C10H10O2S2 (C2/c): theory against experiment

### Volume
| source | value | notes |
|---|---|---|
| r2SCAN+D3(BJ) | 10.21 Å³/atom | calculated |
| rVV10 | 10.2 Å³/atom | calculated |
| r2SCAN+rVV10 | 10.11 Å³/atom | calculated |
| PET-OMAD-S+D3(BJ) (machine-learned potential) | 9.717 Å³/atom | calculated |
| HSE06+D3 | 10.54 Å³/atom | calculated |
| experiment | 10.54 Å³/atom | 153 K, diffraction |